Simulation summary

Within r2SCAN, against HSE06's band edges, Sb incorporated on the Si sublattice in monoclinic Cu₂Se₂SiTe₂Zn [C2, monoclinic] is found to have a donor ionization energy of 0.79 eV, an energy of the defect's acceptor level (E_VBM = 0) of 1.03 eV and a depth of the deepest CTL from the closest band edge of 0.56 eV. hexagonal GaSnSr [P6₃/mmc, hexagonal] was studied in r2SCAN+rVV10, where its volume equals 28.0 Å³ per atom. When it is measured, the volume is 27.91 Å³/atom (diffraction).